First-principles data

Calculations on the (010) surface of Sr2Pd in Pnma with r2SCAN yield an E_vac − EF of 2.5 eV.

Calculations on Y3ScO6 in Ia-3, cubic with HSE06 yield a calculated band-gap energy of 5.4 eV.

Calculations on CaCl2-type calcium bromide in Pnnm, orthorhombic with r2SCAN+rVV10 yield a shear modulus μ of 12 GPa and a Young modulus of 31 GPa.

Calculations on the (211) surface of NaPt4Ga2 in P42/mnm with r2SCAN yield an E_vac − EF of 4.6 eV.

Calculations on MgCd2Te3 in Cc with r2SCAN yield an E_form of -0.7 eV atom⁻¹.

Calculations on orthorhombic lithium magnesium nitride with evGW0 from r2SCAN yield a minimum direct band gap (evGW0) of 4.33 eV. In experiments on LiMgN (alloy, Fm-3m), the band gap is 3.2 eV (photoacoustic spectroscopy).

Calculations on the (110) facet of ordered In0.875Ga0.125As in F-43m, cubic with HSE06, as a correction to r2SCAN+rVV10 yield a HSE06-calculated ionization energy (IE) of 5.20 eV and a HSE06 electron affinity of the most stable surface of 4.61 eV.

With a hydrogen-like model (on r2SCAN+rVV10's band mass), we obtain for P on Te's site in Cd4BeTe5 in I-4 (remark: a hydrogen-like estimate) an acceptor charge transition level referenced to the VBM of 0.06 eV and a depth of the deepest CTL from the closest band edge of 0.06 eV.

With r2SCAN, we obtain for MgBe2N2 in P-3m1, trigonal a cell volume per atom of 8 Å³/atom. As measured, it has a volume of 7.70 Å³/atom (diffraction).

With r2SCAN, we obtain for orthorhombic perovskite sodium tantalate in Pnma, orthorhombic a density of 7.16 g/cm3, an energy above the convex hull of competing phases of -56 meV atom⁻¹ and a cohesive energy of 6.39 eV atom⁻¹. Experiment gives it a density of 7.119 g/cm³ (perovskite type, X-ray cell volume).

Calculations on the (010) facet of K2NaGaP2 in Ibam, orthorhombic with r2SCAN+rVV10 yield a surface formation energy of 0.3 J m⁻².

With r2SCAN, we obtain for the (31-1) facet of Pd6Au3Ga in P21/m, monoclinic an adsorption energy of intact H2S (r²SCAN) of -0.86 eV.

Calculations on Cu8InGa7O16 in C2/m with r2SCANh yield a cell volume per atom of 11 Å³/atom.

With the study of a defect (r2SCAN, against HSE06's band edges), we obtain for technetium substituting for bismuth in Bi24V2O41 in P222, orthorhombic a defect formation energy at mid-gap under the most favorable growth conditions of 0.10 eV.

Calculations on CaNi2O3(O2) in Pmmn with r2SCAN yield a calculated band-gap energy of 0.3 eV.

Calculations on TeSeO4 in Ima2, orthorhombic (start: r²SCAN) with GW (G0W0@r2SCAN) yield a calculated band-gap energy of 5.0 eV.